When Al6NP4As (P3m1, no. 156) (at 6 GPa) is calculated with DFT-PBEsol, the average volume per atom is 18 Å^3/atom.
We ran DFT-r2SCAN on Hf13Ba2O22 (Cmce, no. 64) (keeping the Ba2Ti13O22 lattice) and found that its electronic density of states near the Fermi level (within about 0.4 eV) is 0.214 states/eV per atom.
We ran DFT-PBEsol on Ge3Si3N8 (R3, no. 146) (under biaxial strain of +1.5% in the (0001) plane) (remark: without LO-TO splitting) and found that its top zone-centre optical mode is 881 1/cm.
When ZnAg2Sc (Fm-3m, no. 225) is calculated with DFT (LDA), the average volume per atom is 16 Å^3/atom.
When VHf2TiO8 (C222, no. 21) (+2% (100) biaxial strain, out-of-plane dimension fixed) is calculated with DFT-r2SCAN, the spin polarization P close to the Fermi level is 98.68 %, the largest local magnetic moment (spin contribution) is 0.894 Bohr magnetons and the average of the two in-plane principal stresses (tension taken as positive) is 7.635 GPa.
We ran GAM on Pb3S2Se (C2/c, no. 15) (remark: without LO-TO splitting) and found that its top zone-centre optical mode is 193 1/cm.
We ran DFT-r2SCAN on Mo2NbTa (Pmmm, no. 47) (under biaxial strain of -2% in the (010) plane) and found that its maximum first-shell bond length around niobium is 2.775 Å and its ε⊥ (normal to the (010) plane) is 2.180 %.
We ran DFT-HSE06 on In4NSb3 (R3m, no. 160) (at 6 GPa) and found that its average volume per atom is 27 Å^3/atom.
We ran PET-OMat-S (machine-learned potential) on Pd4Ge (P-1, no. 2) and found that its heat of formation is -0.4 eV/atom.
When In2Sc3Ga2As7 (I4mm) is calculated with vdW-DF-C09, the electronic density of states near the Fermi level (within about 0.4 eV) is 0.371 states/eV per atom.
We ran WC on In2Ag3 (P-3m1, no. 164) and found that its average volume per atom is 21 Å^3/atom.
When Co6MoTi (I4/mmm, no. 139) is calculated with DFT-r2SCAN, the lattice parameter a is 5.011 Å, the c-axis length is 7.097 Å, the theoretical density is 9.268 g/cm³ and the avg. NN distance rNN is 2.506 Å.
When TaZnAl2 (P4/mmm) is calculated with DFT-PBEsol, the heat of formation is -0.2 eV/atom.
We ran PBEsol+DMFT on Ag2Pd5Sb (I4/mmm, no. 139) and found that its largest lasting magnetic moment of any d shell in the paramagnetic regime is 0.020 Bohr magnetons, its highest instantaneous on-site magnetic moment of the d electrons is 0.665 Bohr magnetons and its quasiparticle mass enhancement is 1.033.
We ran r2SCAN+D3(BJ)-ATM on ULi4K2O6 (P-3m1, no. 164) and found that its hole effective mass mh* harmonically averaged over directions is 2.249 m_0.
When Ir4Ni5Pt (Amm2) is calculated with SOGGA11, the net magnetization is 0.0 μB per atom.
We ran rev-vdW-DF2 on PbH3Br (Cmc21) (at 5 GPa) and found that its CBM effective mass is 0.27 m_0.
When CrCs4GeBr12 (R-3m, no. 166) (uniaxial strain ε = +1.5% along [0001]) is calculated with CHGNet 0.3.0 (machine-learned potential), the average volume per atom is 37 Å^3/atom.
When LiPd2VO4 (P4/nmm) is calculated with PBE+U, the largest local magnetic moment (spin contribution) is 1.920 Bohr magnetons.
When SbOBr (P4/nmm) (+1.5% biaxial strain in the (001) plane) is calculated with HSE06+D3, the average volume per atom is 20 Å^3/atom.
When Sn2GeS6 (P-3m1, no. 164) is calculated with DFT (LDA), the hole effective mass mh* harmonically averaged over directions is 0.592 m_0.
We ran DFT-PBEsol on Ta2NaLiO6 (Amm2, no. 38) and found that its average volume per atom is 12 Å^3/atom.
We ran DFT-r2SCAN on La2InO2 (I4/mmm) (+1.6% biaxial strain in the (001) plane, other dimensions held) (remark: doubtful: the average over energy may be far from the value at the Fermi level itself, and can even change the other way) and found that its electronic density of states near the Fermi level (within about 0.2 eV) is 0.905 states/eV per atom.
Experimentally, NaNbO3 (Pbcm) at ambient pressure has a smallest direct gap of 4.45 eV (295 K, spectroscopic ellipsometry). When NaNbO3 (Pm-3m) (at 4 GPa) is calculated with SCAN0, the calculated minimum vertical band gap is 5.008 eV.
We ran DFT-PBEsol on Zn4Ag4Pd (I4/mmm, no. 139) and found that its electronic density of states near the Fermi level (within about 0.2 eV) is 0.312 states/eV per atom, its Voigt–Reuss–Hill shear modulus is 27.25 GPa, its Young's modulus (Voigt–Reuss–Hill average) is 76.09 GPa, its second-order elastic constant C11 is 156.4 GPa, its second-order elastic constant C12 is 93.17 GPa and its second-order elastic constant C13 is 117.9 GPa.
We ran DFT-r2SCAN on BiTaO4 (P2/c) (remark: doubtful) and found that its CBM effective mass is 1.60 m_0.
We ran DFT (LDA) on a 2D slab of GeBiSbTe4 (in-plane strain: +1.2%, biaxial) (remark: doubtful) and found that its EA is 5.3 eV.
We ran v2-sregTM on In4NAs3 (P3m1, no. 156) (uniaxial strain ε = +3% along [0001]) and found that its electronic density of states near the Fermi level (within about 0.2 eV) is 0.109 states/eV per atom.
When Cu2GaAlS4 (I-4) (+1.5% uniaxial strain along [110]) is calculated with SevenNet-0+D3(BJ) (machine-learned potential), the average volume per atom is 18 Å^3/atom.
When YScO3 (phase not stated) is measured, the band gap is 5.8 eV (film, co-sputtered on Ge). When perovskite yttrium scandate is calculated with evGW0@r2SCAN, the calculated band gap Eg is 7.1 eV.
We ran DFT (LDA) on CdNa2Br4 (Cmmm, no. 65) (uniaxial strain ε = -0.75% along [001]) and found that its average volume per atom is 27 Å^3/atom.
We ran EAM (force field) on W2Ta3 (I4/mmm, no. 139) and found that its average volume per atom is 17 Å^3/atom.